Calculated properties

* Ru₄Si₃Ge [#146], +2.4% strain along the [1-100] axis, no transverse cell relaxation: r2SCANh theoretical band gap 0.62 eV
* Cu₅AgMo₂Ti₂ [#99]: PBEsol magnetic moment 0.04 μB per atom
* Ba3RuO5 [Immm]: MS-PBEl density of states within about 0.2 eV of the Fermi level 0.380 states/eV per atom, spin polarisation near the Fermi level -26.60 %, largest spin moment on one atom 0.808 μB
* Ag₅ZrSc₄ [#123]: optB88-vdW volume 20.1 Å³ per atom
* MoHfSe₃Te [#6]: HSE06 theoretical band gap 0.00 eV
* In₃HfTi₁₂ [#44]: PBEsol density of states within about 0.4 eV of the Fermi level 1.222 states/eV per atom
* Co₉LuHf₂ [#166]: PBEsol formation energy -0.30 eV per atom
* La3Pt3InGaSn [Pm], -4.5% biaxial strain in the (100) plane, other dimensions held: HSE06 density of states within about 0.2 eV of the Fermi level 0.470 states/eV per atom, energy relative to the unstrained cell 77.65 meV/atom, mean in-plane stress, positive in tension -13.44 GPa
* W₂Nb₂S₇Te [#156]: rev-vdW-DF2 density of states within about 0.4 eV of the Fermi level 0.439 states/eV per atom
* RhIrNi2Al4 [Pmm2]: PBEsol formation energy -0.83 eV per atom
* Ga₂Ag₂SSe₃ [#1], ordering with P1 symmetry, 67% of pairs unlike: r2SCAN energy relative to the C2 order 0.012 meV/atom
* La₂GeBr₂ [#164], +3.38% [1-100]/[11-20] shear strain: rev-vdW-DF2 energy relative to the unstrained cell 2.547 meV/atom, shear stress 0.731 GPa
* strontium titanate (SrTiO₃) [#99]: LDA (remark: doubtful) theoretical band gap 1.81 eV; vs observed: SrTiO3 (perovskite): band gap = 3.2 eV (n-type anode, band-gap light photon energy)
* Ba₂Cs₂STe₂ [#12]: PBEsol volume 43.5 Å³ per atom
* In₄NPBi₂ [#156]: AM05 density of states within about 0.2 eV of the Fermi level 0.403 states/eV per atom
* Cu₂Ag₂Pt₃ [#12]: HSE06 formation energy -0.06 eV per atom
* tetragonal triuranium silicide: GAM density of states within about 0.2 eV of the Fermi level 2.499 states/eV per atom
* AlYO₂S [#99], under biaxial strain of -3.6% in the (001) plane, other dimensions fixed: LAK median energy of the optical transitions 9.077 eV
* AlTiO₃ [#160]: LDA+U+SOC (remark: doubtful) hole mass (harmonic mean over directions) 5.513 m_e
* AlZnSbS [#160]: PET-OMat-S (machine-learned potential) bulk modulus 50 GPa
* BaNaP [#216]: RS-DDH onset of strong absorption (10 per μm) 2.775 eV, reflectance at 589 nm 21.13 %, refractive index at 589 nm 2.701, extinction coefficient at 589 nm 0.000, refractive index at 193 nm 1.393, extinction coefficient at 193 nm 1.484
* HfZr2S3Te3 [Cm], +2.4% biaxial strain in the (001) plane, other dimensions held: rev-vdW-DF2 theoretical band gap 0.00 eV
* Ti3Sb [Pm-3n]: r2SCAN volume 17.6 Å³ per atom; vs observed: volume = 17.76 Å³/atom (diffraction)
* Ni₃Sr₂O₈ [#12]: PET-OMat-S+D3(BJ) (machine-learned potential) lowest optical phonon at the zone centre (negative if imaginary) 135.6 cm⁻¹
* Sn₂S₃Te [#156]: HSE06+D3(BJ) density of states within about 0.2 eV of the Fermi level 0.143 states/eV per atom
* Hf₃S₄SeTe [#156], under biaxial strain of +1.6% in the (0001) plane, other dimensions fixed: LDA density of states within about 0.2 eV of the Fermi level 0.209 states/eV per atom
* InPd [#221]: PBEsol volume 17.1 Å³ per atom
* HfGeSi2O8 [P3], +1.6% biaxial strain in the (0001) plane, other dimensions held: r2SCAN (remark: doubtful) hole mass (harmonic mean over directions) 2.375 m_e
* Y₂Ca₆O [#225]: HSE06 density of states within about 0.2 eV of the Fermi level 0.829 states/eV per atom
* CaNaSb [#216]: LDA electron effective mass 0.56 electron masses
* Ca2Cd3Cu2 [C2/m], +0.8% biaxial strain in the (001) plane: r2SCAN longest distance from Cd to its first shell of neighbours 3.433 Å, strain normal to the (001) plane -0.767 %
* Al₅N₃PAs [#44], +1% (010) biaxial strain: PET-OMat-S (machine-learned potential) energy relative to the unstrained cell 1.834 meV/atom, mean in-plane stress, positive in tension 2.009 GPa